Simulation summary

Q: What does rVV10 give for PbS2 (R-3m) (lattice parameters set to SnS2 values) (remark: without LO-TO splitting)?
A: The highest zone-center phonon is 272 cm-1.

Task: estimate the DFT-LDA result for AuSbO4 (C2/c) (remark: without LO-TO splitting).
Answer: highest zone-center phonon 692 cm-1

As measured, unstrained Sb2Te3 (R-3m) has a highest zone-centre phonon of 166.4 cm⁻¹ (Raman).
Q: What does vdW-DF2 give for rhombohedral Sb2Te3 (R-3m) (+3.6% shear strain between [1-100] and [11-20]) (remark: without LO-TO splitting)?
A: The highest zone-center phonon is 146 cm-1.

Experiment gives AlN (F-43m) a highest zone-centre phonon of 646 cm⁻¹ (film, infrared spectroscopic ellipsometry).
Task: estimate the r2SCAN meta-GGA result for wurtzite AlN (remark: without LO-TO splitting).
Answer: highest zone-center phonon 740 cm-1

Q: What does rVV10 give for Ge3SbGaTe6 (R3m) (remark: without LO-TO splitting)?
A: The highest zone-center phonon is 178 cm-1.

Task: estimate the PET-OMat-S (machine-learned potential) result for CdGeAsSb (Cc) (+1% biaxial strain in the (100) plane) (remark: without LO-TO splitting).
Answer: highest zone-center phonon 230 cm-1

When AgGaSe2 (I-42d) at ambient pressure is measured, the highest zone-centre phonon is 252.1 cm⁻¹ (polarised infrared spectroscopy).
Q: What does HSE06 hybrid DFT give for chalcopyrite AgGaSe2 (I-42d) (external pressure of 1.5 GPa) (remark: without LO-TO splitting)?
A: The highest zone-center phonon is 251 cm-1.

Q: What does HSE06 hybrid DFT give for BaAuO4 (P-1) (on the lattice of BaCuO4) (remark: without LO-TO splitting)?
A: The highest zone-center phonon is 1292 cm-1.

Task: estimate the SG4 result for Hf2ZrRh (P4/mmm) (+1.6% [110] uniaxial strain, lateral dimensions fixed) (remark: without LO-TO splitting).
Answer: highest zone-center phonon 184 cm-1

Q: What does PET-OMat-S (machine-learned potential) give for Cr3N (P6322) (-4.5% (0001) biaxial strain, out-of-plane dimension fixed) (remark: without LO-TO splitting)?
A: The highest zone-center phonon is 764 cm-1.

Q: What does PET-OMat-S (machine-learned potential) give for TaZnGe2 (P4/nmm) (remark: without LO-TO splitting)?
A: The highest zone-center phonon is 222 cm-1.

Task: estimate the r2SCAN meta-GGA result for Rb4HClBr2 (P2/m) (remark: without LO-TO splitting).
Answer: highest zone-center phonon 461 cm-1

Task: estimate the DFT (PBEsol) result for Cu3Ga2 (C2/m) (remark: without LO-TO splitting).
Answer: highest zone-center phonon 213 cm-1

Task: estimate the HSE06 hybrid DFT result for PbZn2Te3 (Imm2) (remark: without LO-TO splitting).
Answer: highest zone-center phonon 173 cm-1

Task: estimate the r2SCAN meta-GGA result for HgBe3S2Se2 (Pmm2) (+1.6% (001) biaxial strain) (remark: without LO-TO splitting).
Answer: highest zone-center phonon 582 cm-1

Task: estimate the DFT (PBEsol) result for In4AlNSb4 (R3m) (remark: without LO-TO splitting).
Answer: highest zone-center phonon 495 cm-1